Computed values

scheelite-type CaMoO4 in No. 88 by r²SCAN, harmonic → highest phonon at Γ with LO-TO splitting 916 cm⁻¹
L12 Pt3Sc by DFT-PBE → volume 16.1 Å³ per atom; vs lab value: volume 15.45 Å³/atom (diffraction)
2H-S2Sn by revPBE (remark: it relaxed far from the starting structure) → electronic permittivity 4.69; vs lab value: electronic permittivity 5.7 (along c, infrared reflectivity)
CsCl-type AlNi by r²SCAN+rVV10 → cohesive energy 5.00 eV per atom
Cs2PdSe8 in No. 142, using the r2SCAN-rVV10 relaxed structure by PBEsol-1/2 → theoretical least direct gap 1.35 eV
skutterudite As3Rh by B3LYP → volume 19.9 Å³ per atom; vs lab value: volume 18.86 Å³/atom (diffraction)
BCMo2 in No. 63 by PBE+D3 → elastic constant C33 593 GPa, elastic constant C44 183 GPa, elastic constant C66 188 GPa
SrGeO3 in Pm-3m by revTPSS → lattice constant a 3.821 Å